GaN, +1% equibiaxial strain in (10-10) by PBE0 -> calculated minimum vertical band gap 3.742 eV, energy relative to the unstrained structure 2.813 meV per atom, average in-plane stress (tensile positive) 4.012 GPa; vs experimental value: unstrained GaN (wurtzite, P63mc): band gap 3.4 eV (optical)
La6As3P [Cm, No. 8] by DFT (r2SCAN) -> mean nearest-neighbour (NN) distance of phosphorus for a coordination number of 6 2.987 Å, mean nearest-neighbour (NN) distance of arsenic for a coordination number of 6 3.037 Å
In3AlPNSb2 [Pm, No. 6] by hybrid DFT (HSE06) -> calculated E_gap 0.00 eV
FeCo2InGa3 [C2/m, No. 12] by HISS -> electronic DOS in a window of about ±0.4 eV centered on the Fermi energy 0.216 states/eV per atom, spin polarization near EF 2.33 %, maximum atom-resolved spin moment 2.792 μ_B